First-principles data

## Al2PAs (P3m1), -1.5% biaxial strain in the (11-20) plane
HSE06@PBE results
computed VBM–CBM gap: 1.99 eV

## γ-silicon nitride
HSE06@PBE results
computed VBM–CBM gap: 4.73 eV
experiment: band gap = 4.8 eV (c (cubic))

## MgSnO3 (magnesium metastannate) (No. 221)
LDA results
computed VBM–CBM gap: 0.79 eV
experiment: MgSnO3 (phase not stated): optical gap = 3.38 eV (film, direct allowed, spray-deposited from 1:1 Mg:Sn solution, annealed at 500 C, Tauc plot)

## Sr2ZrTiO6 (I4/m)
r²SCAN results
computed VBM–CBM gap: 3.14 eV

## MoO2 (molybdenum dioxide) (No. 58), on the lattice of MnO2
HSE03 results
computed VBM–CBM gap: 0.00 eV

## TlI (thallium(I) iodide) (No. 63)
HSE06@PBE results
computed VBM–CBM gap: 2.66 eV
experiment: band gap = 2.87 eV (single crystal, 2 K, polarised reflectance)

## MgSiN2 (magnesium silicon nitride) (No. 156)
TPSS results
computed VBM–CBM gap: 1.67 eV
experiment: MgSiN2 (wurtzite-type superstructure, orthorhombic, Pna21): band gap = 5.6 eV (powder, X-ray absorption and emission spectroscopy)

## BaCaHf2O6 (No. 6)
GGA-PBEsol results
computed VBM–CBM gap: 3.47 eV

## SiO2 (silicon dioxide) (No. 180), +1.2% biaxial strain in the (10-10) plane
HSE06@PBE results
computed VBM–CBM gap: 7.45 eV
experiment: unstrained SiO2 (phase not stated): band gap = 9.0 eV (300 K)

## Lu3GaO6 (No. 146)
GGA-PBEsol results
computed VBM–CBM gap: 3.58 eV

## Li2PdO2 (No. 71), +2% biaxial strain in the (100) plane
B3LYP+D3(BJ) results
computed VBM–CBM gap: 3.37 eV

## RbBaInP2 (No. 115)
GGA-PBE results
computed VBM–CBM gap: 0.00 eV